According to r2SCANh, vacancy-ordered double perovskite cesium hexabromozirconate has a calculated smallest direct gap of 3.891 eV. As measured, Cs2ZrBr6 (Fm-3m) has an optical gap of 3.76 eV (nanostructure, UV-visible absorption onset).
At the HSE12 level, Al$_4$P$_2$AsSb (space group Amm2) shows a calculated smallest direct gap of 1.476 eV.
According to HSEsol, Ga$_2$PbBr$_6$ (space group R3) has a calculated smallest direct gap of 3.327 eV.
At the DD-RSH-CAM level, AcHgO$_6$I (space group P312) (+1% (10$\bar{1}$0) biaxial strain) shows a calculated smallest direct gap of 4.744 eV.